Computed values

crystal	space group	system	functional	remark	result	expt.
Mo3ZrN2	Amm2, no. 38	at 15 GPa	LDA	-	electronic density of states near the Fermi level (within about 0.2 eV) 0.598 states/eV per atom	-
C15 NbCo2	Fd-3m, no. 227	-	PBEsol	-	electronic density of states near the Fermi level (within about 0.2 eV) 1.651 states/eV per atom; maximum local spin moment 0.013 μB	-
Ru2Ni	P4/nmm, no. 129	+2% biaxial strain in the (100) plane	LDA	-	electronic density of states near the Fermi level (within about 0.2 eV) 1.330 states/eV per atom	-
Al	Fm-3m	+2% biaxial strain in the (001) plane	r2SCAN	-	electronic density of states near the Fermi level (within about 0.2 eV) 0.362 states/eV per atom; mean magnitude of the group velocity on the Fermi surface 15.54 10⁵ m/s; avg. in-plane stress (+ = tension) 3.813 GPa	-
CuVS2	P-3m1, no. 164	-	LDA	not the ground state	electronic density of states near the Fermi level (within about 0.2 eV) 1.023 states/eV per atom; mean magnitude of the group velocity on the Fermi surface 1.368 10⁵ m/s; spin polarisation in the vicinity of the Fermi level 81.27 %; maximum local spin moment 1.772 μB	-
face-centered cubic erbium metal	-	-	LDA (VWN)	not the ground state	electronic density of states near the Fermi level (within about 0.2 eV) 15.29 states/eV per atom; mean magnitude of the group velocity on the Fermi surface 0.347 10⁵ m/s; spin polarisation in the vicinity of the Fermi level -92.49 %; maximum local spin moment 2.320 μB	Er (hcp, P63/mmc): ordered moment = 9 μB (for Er, neutron diffraction)
GeSi3C4	Pm, no. 6	-	GFN1-xTB (tight binding)	-	electronic density of states near the Fermi level (within about 0.2 eV) 0.353 states/eV per atom	-
GePbC	P3m1, no. 156	-	r2SCAN+rVV10	-	electronic density of states near the Fermi level (within about 0.2 eV) 0.297 states/eV per atom	-
body-centered cubic niobium metal	-	-	PBEsol	-	electronic density of states near the Fermi level (within about 0.2 eV) 1.492 states/eV per atom; mean magnitude of the group velocity on the Fermi surface 5.690 10⁵ m/s; orientationally averaged unscreened plasma frequency 9.428 eV; ⟨ρλ⟩ (orientational average) 3.843 10⁻¹⁶ Ω m²	plasma energy = 7.91 eV (from infrared Drude fit, optical), product of resistivity and mean free path = 3.7 10⁻¹⁶ Ω m² (the empirical constant of Goodman and Kuhn)
WSe3	P4/nmm	-	PBE+D3(BJ)	-	electronic density of states near the Fermi level (within about 0.2 eV) 0.334 states/eV per atom; relative energy vs. the P4/ncc polymorph 302.1 meV atom⁻¹	-
CdPbSe2	P4mm, no. 99	at 4 GPa	rVV10	-	electronic density of states near the Fermi level (within about 0.2 eV) 0.220 states/eV per atom; mean magnitude of the group velocity on the Fermi surface 3.822 10⁵ m/s	-
cubic zirconium mononitride	-	+1.2% biaxial strain in the (001) plane	r2SCAN	-	electronic density of states near the Fermi level (within about 0.2 eV) 0.332 states/eV per atom; mean magnitude of the group velocity on the Fermi surface 10.17 10⁵ m/s; strain energy Es 6.298 meV atom⁻¹; avg. in-plane stress (+ = tension) 6.976 GPa	-
ZrSnTe4	P-3m1, no. 164	-	rVV10	-	electronic density of states near the Fermi level (within about 0.2 eV) 0.404 states/eV per atom	-
FePtNi6	P4/mmm, no. 123	+3% biaxial strain in the (001) plane	PBEsol	doubtful	electronic density of states near the Fermi level (within about 0.2 eV) 1.296 states/eV per atom; spin polarisation in the vicinity of the Fermi level -61.62 %; maximum local spin moment 2.809 μB; strain energy Es 14.85 meV atom⁻¹	-
rock-salt nickel monoxide	-	+1.5% biaxial strain in the (001) plane	LDA	not the ground state	electronic density of states near the Fermi level (within about 0.2 eV) 0.971 states/eV per atom; mean magnitude of the group velocity on the Fermi surface 4.054 10⁵ m/s; maximum local spin moment 0.001 μB; spin polarisation in the vicinity of the Fermi level -12.40 %	unstrained NiO (Fm-3m): ordered moment = 2 μB (for Ni, bulk)
WMoSi4	C2/m, no. 12	-	r2SCAN	-	electronic density of states near the Fermi level (within about 0.2 eV) 0.070 states/eV per atom	-
TiPd4AlI2	Imm2, no. 44	-	LDA	-	electronic density of states near the Fermi level (within about 0.2 eV) 0.759 states/eV per atom	-
InGaAsSb	P3m1, no. 156	+1.6% biaxial strain in the (10-10) plane, other dimensions held	LDA	-	electronic density of states near the Fermi level (within about 0.2 eV) 0.113 states/eV per atom; avg. in-plane stress (+ = tension) 2.003 GPa	-
HfMoN2	P-3m1	+1.5% biaxial strain in the (0001) plane	PBE	doubtful	electronic density of states near the Fermi level (within about 0.2 eV) 0.330 states/eV per atom; mean magnitude of the group velocity on the Fermi surface 3.380 10⁵ m/s	-
CuZn	Pm-3m, no. 221	on the lattice of AuZn	r2SCAN	-	electronic density of states near the Fermi level (within about 0.2 eV) 0.272 states/eV per atom; mean magnitude of the group velocity on the Fermi surface 13.61 10⁵ m/s; Hill shear modulus 14.66 GPa; E_VRH 38.09 GPa; elastic stiffness coefficient c11 34.85 GPa; elastic stiffness coefficient c12 30.08 GPa	unstrained CuZn (Pm-3m): shear modulus = 36.9 GPa (298 K, Hill average of single-crystal elastic constants, ultrasonic), C11 = 129.1 GPa (single crystal); unstrained CuZn (bcc): Young's modulus = 98.067 GPa (polycrystal); unstrained CuZn (Pm-3m): C12 = 109.6 GPa (0 K, ultrasonic pulse-echo down to 4.2 K)
Ti3Nb2Ru5	P2/m, no. 10	-0.8% uniaxial strain along [100]	PBEsol	-	electronic density of states near the Fermi level (within about 0.2 eV) 0.679 states/eV per atom; strain energy Es 0.897 meV atom⁻¹; uniaxial stress σ (positive in tension) -2.128 GPa	-
TiCoNiAl	P4mm, no. 99	-	PW91	-	electronic density of states near the Fermi level (within about 0.2 eV) 0.816 states/eV per atom; mean magnitude of the group velocity on the Fermi surface 2.604 10⁵ m/s; spin polarisation in the vicinity of the Fermi level 6.74 %; maximum local spin moment 0.656 μB	-
La2In	P63/mmc, no. 194	-	LDA	-	electronic density of states near the Fermi level (within about 0.2 eV) 1.611 states/eV per atom	-
Cd3Zn5	Pmm2, no. 25	at 6 GPa	PBEsol	-	electronic density of states near the Fermi level (within about 0.2 eV) 0.242 states/eV per atom	-